Simulation summary

crystal; space group; system; theory; remark; optical index n; optical anisotropy Δn; lab value
barite-type potassium perchlorate; -; -; revPBE; of the electrons alone, at long wavelengths; 1.42; 0.00512; refractive index = 1.4737 (orthorhombic, anisotropic crystal)
1:2 ordered perovskite barium magnesium niobate; -; -; HSEsol; of the electrons alone, at long wavelengths; 2.07; 0.0277; -
wurtzite zinc sulfide; -; -; PBE; of the electrons alone, at long wavelengths; 2.42; 0.0234; "ZnS (cubic, F-43m): refractive index = 2.35 (at 633 nm, bulk, mean index); ZnS (wurtzite, P63mc): size of the birefringence = 0.02"
RTA (rubidium titanyl arsenate); -; using r2SCAN+D4 cell and atomic positions; r²SCAN; of the electrons alone, at long wavelengths; 1.89; 0.111; refractive index = 1.8364 (single crystal, at 587.56 nm, least principal value, 293 K), size of the birefringence = 0.0782 (at 1064 nm)
chalcopyrite ZnSnAs2; I-42d; on the r2SCAN+rVV10 structure; r2SCAN+rVV10 with independent particles and r2SCAN+rVV10's gap; at long wavelengths; 3.75; 0.0322; -
lithium magnesium phosphate (LiMgPO₄); Pnma, #62; -; HSE06+D3; of the electrons alone, at long wavelengths; 1.60; 0.0197; -
γ-copper(I) bromide; -; -; B3LYP; of the electrons alone, at long wavelengths; 2.02; 0.000; refractive index = 2.12 (cubic)
calciotantite (Ta₄CaO₁₁); -; single point on the r2SCAN geometry; r2SCAN with independent particles and HSE06's gap, at long wavelengths; -; 2.08; 0.0604; -
cubic zinc selenide; -; -; LDA; of the electrons alone, at long wavelengths; 2.74; 0.000; refractive index = 2.4 (mean value)
thallium titanyl phosphate (TlTiO(PO₄)); Pna2₁, #33; -; LDA; of the electrons alone, at long wavelengths; 2.16; 0.0886; -
eskolaite (chromia); -; geometry from r2SCAN with Grimme's D3 correction; HSE06; on the structure from r²SCAN+D3, of the electrons alone, at long wavelengths; 2.30; 0.0446; refractive index = 2.5 (at 671 nm)
LiI; Fm-3m; -; PBE0; of the electrons alone, at long wavelengths; 1.96; 0.000; refractive index = 1.955 (at 589.3 nm)
wurtzite aluminum nitride; -; -; PBEsol; of the electrons alone, at long wavelengths; 2.14; 0.0539; refractive index = 2.15 (wurtzite, 300 K, infrared)
calcite calcium carbonate; -; using r2SCAN+D4 cell and atomic positions; r²SCAN; of the electrons alone, at long wavelengths; 1.62; 0.172; refractive index = 1.6 (powder, chalk), size of the birefringence = 0.172 (chalk pigment)
2H-molybdenum diselenide; P6₃/mmc, #194; -; HSE06+D3; of the electrons alone, at long wavelengths; 3.65; 1.11; refractive index = 4.8 (2H, at 630 nm, Kramers-Kronig reflectivity), size of the birefringence = 1.44 (layered, uniaxial, at 1550 nm, optically negative, spectroscopic ellipsometry)
rock-salt sodium iodide; -; -; HSE06+D3; of the electrons alone, at long wavelengths; 1.82; 0.000; refractive index = 1.85 (emission peak 415 nm)
Zn2Te3O8; C2/c; -; revPBE+D3; of the electrons alone, at long wavelengths; 2.12; 0.288; -
Dy3Ga5O12; Ia-3d; -; r²SCAN; of the electrons alone, at long wavelengths; 1.96; 0.000; -
LiMgVO4; Cmcm; -; PBE+D3; of the electrons alone, at long wavelengths; 1.90; 0.0228; -
chalcopyrite silver gallium selenide; -; single point on the r2SCAN geometry; HSE06; on the structure from r²SCAN, of the electrons alone, at long wavelengths; 2.63; 0.0294; refractive index = 2.57 (chalcopyrite), size of the birefringence = 0.0328 (ne < no)
indium(III) telluride (In₂Te₃); Imm2, #44; geometry from r2SCAN plus rVV10 nonlocal correlation; r2SCAN+rVV10 with independent particles and HSE06's gap; at long wavelengths; 3.01; 0.125; -
TaAlCa₂O₆; P2₁/c, #14; -; HSE06+D3; of the electrons alone, at long wavelengths; 1.95; 0.0124; -
lithium triniobate (LiNb₃O₈); P2₁/c, #14; -; HSE06+D3; of the electrons alone, at long wavelengths; 2.19; 0.0893; -
Nb₄Sr₅O₁₅; P-3c1, #165; -; r2SCAN0; of the electrons alone, at long wavelengths; 2.01; 0.120; -
K2Mo2O7; P-1; -; LDA; of the electrons alone, at long wavelengths; 1.91; 0.271; -
weissbergite (TlSbS2); P-1; on the r2SCAN+rVV10 structure; r2SCAN with spin-orbit coupling; by independent particles and with the shift to HSE06's gap, at long wavelengths; 3.09; 0.509; -
rhombohedral potassium iodate; -; -; PBE; of the electrons alone, at long wavelengths; 1.86; 0.128; KIO3 (triclinic, P1): refractive index = 1.6959 (single crystal, at 589 nm, least principal value, 298 K)
halite (sodium chloride); -; single point on the r2SCAN geometry; r2SCAN with independent particles and G0W0's gap, at 589 nm; -; 1.52; 0.000; refractive index = 1.54 (visible)
barium disilicate (BaSi₂O₅); Pnma, #62; -; r2SCAN0; of the electrons alone, at long wavelengths; 1.58; 0.0242; refractive index = 1.617 (sanbornite (β, orthorhombic), at 589 nm, single value for biaxial crystal)
rhombohedral boron carbide; -; -; LDA; of the electrons alone, at long wavelengths; 2.87; 0.283; refractive index = 3.19 (at 18500 nm)
AlSb; F-43m; -; r2SCAN+rVV10; of the electrons alone, at long wavelengths; 3.17; 0.000; refractive index = 3.445 (at the band-gap energy)
Ag6Mo10O33; P-1; -; PBEsol; "it relaxed far from the starting structure; of the electrons alone, at long wavelengths"; 2.37; 0.409; -